DFT results

We ran HSE06 on CsHgI3 (Pmm2) and found that its computed minimum direct band gap is 2.22 eV.
We ran r2SCAN+rVV10 on KNaTeS2 (Cmc21) and found that its ε(0) is 13.7.
When NiAlSi2P4 (I-42m) is calculated with a learned potential, at 300 K with vibrations, on a structure that the potential relaxed and DFT didn't, the V(300 K) from an ML potential including phonons is 17.94 Å3/atom.
We ran Boltzmann transport at a constant relaxation time (r2SCAN's bands fitted to HSE06's, with spin-orbit coupling) on Au3NbTe4 (P-43m) (temperature: 300, bands: hse06, doping: 19) and found that its thermoelectric power from the band structure alone for 10¹⁹ holes/cm³ at 300 K is 224 μV K⁻¹, its conductivity mass of holes (p = 10¹⁹ cm⁻³, T = 300 K) is 0.36 m₀, its Nv*K* for 10¹⁹ holes/cm³ at T = 300 K is 1.9, its p-type power factor maximised over carrier concentration at 300 K for a 10 fs scattering time is 4.7 μW/(cm K²), its p-type PF_max (best axis, 300 K, τ = 10 fs) is 4.7 μW/(cm K²) and its thermoelectric power factor (PF) anisotropy ratio, best/worst axis, with hole doping optimised for the best axis (T = 300 K) is 1.0.
When RbRh2P2 (I4/mmm) is calculated with r²SCAN, the ω_max(Γ) without LO-TO splitting is 395 cm^-1, the minimum optical vibrational frequency is 73 cm^-1 and the frequency ω for in-phase motion of rubidium and its periodic copies is 72 cm^-1.
We ran r2SCAN+rVV10 on Cs3Cu3Sb2 (R-3m) and found that its computed Eg is 1.51 eV.
When Rb2NaRhF6 (Fm-3m) is calculated with r2SCAN+rVV10, the V/N is 14.8 Å3/atom. In experiments on it, the volume is 15.31 Å³/atom (diffraction).
When Cs2RbBeI5 (I4/mcm) is calculated with r2SCAN+rVV10, the density is 4.23 g/cm3 and the cohesive energy Ec is 2.92 eV/atom.
We ran PBEsol, quasi-harmonic to first order on Sc2Rh5GaB2 (P4/mbm) and found that its mean linear CTE (300–1000 K, PBEsol) is 9.4 ×10⁻⁶ K⁻¹, its orientationally averaged linear TEC α at T = 300 K (GGA-PBEsol) is 8.5 ×10⁻⁶ K⁻¹, its average Grüneisen parameter at 300 K (PBEsol) is 1.93 and its PBEsol temperature derivative of pressure at constant volume at 300 K is 5.42 MPa/K.
When Ba2HfTiO6 (Fm-3m) is calculated with PBEsol, the computed Eg is 2.48 eV. When BaHf0.5Ti0.5O3 (alloy, amorphous) is measured, the optical gap is 4.6 eV (film, direct allowed transition fit, spectroscopic ellipsometry).
We ran r2SCAN+rVV10 on LuSBr (Pmmn) and found that its frequency of the lowest-lying optic mode at the zone centre is 54 cm^-1, its highest phonon frequency at Γ with the non-analytical term correction is 348 cm^-1 and its lowest principal static relative permittivity is 5.19.
We ran r²SCAN on La2Ir3Si (R-3m) and found that its net magnetization is 0.00 μB per atom.
When KYNi3As3O (P4/nmm) is calculated with PBEsol, the net magnetization is 0.00 μB per atom.
When Be3CrO6 (P31m) is calculated with r²SCAN, the net magnetization is 0.00 μB per atom.
When LiMgCd2 (I4/mmm) is calculated with PBE, the density is 5.24 g/cm3, the energy above the convex hull of competing phases is -9 meV atom⁻¹, the cohesive energy Ec is 1.34 eV/atom and the electronic DOS g(EF) is 0.32 per eV per atom.
We ran r²SCAN on Pd3In (P63/mmc) and found that its net magnetization is 0.00 μB per atom.
When Li3Rh (P-3m1) is calculated with r2SCAN+D4, the net magnetization is 0.14 μB per atom.
We ran r²SCAN on Rb4LiGaO4 (I222) and found that its E_form is -1.66 eV/atom.
We ran r²SCAN on CaIr2P2 (P3221) and found that its density is 9.06 g/cm3, its energy above the convex hull of competing phases is -28 meV atom⁻¹ and its cohesive energy Ec is 5.65 eV/atom.
When Pb2InI5 (P3m1) is calculated with rev-vdW-DF2, the density is 5.68 g/cm3 and the energy above the convex hull of competing phases is 35 meV atom⁻¹.
When LuAl2B6 (P6/mmm) (wavelength: 633, thickness: 10) is calculated with PBEsol, the C* value in CIELAB colour space is 13, the α_sol (flat surface) is 47 %, the daylight transmittance at a film thickness of 10 nm is 45 %, the spectral width of the hyperbolic region is 0.00 eV and the difference in reflectivity between polarization directions at a wavelength of 633 nm is 5 points.
We ran r2SCAN with independent particles and HSE06's gap, where absorption reaches 1 per μm on SrCaSi2N4 (I-4) (gap: HSE06, wavelength: 589, thickness: 500) (remark: by direct transitions alone, 0.24 eV above the indirect gap) and found that its photon energy at which the absorption coefficient reaches 1 μm⁻¹ is 5.24 eV.
We ran HSE06 on Tl3V5O14 (P31m) and found that its computed minimum direct band gap is 3.24 eV and its bandgap calculated with spin–orbit coupling (SOC) is 3.19 eV.
When BaCaPd (Pnma) is calculated with r²SCAN, the E_form is -0.46 eV/atom.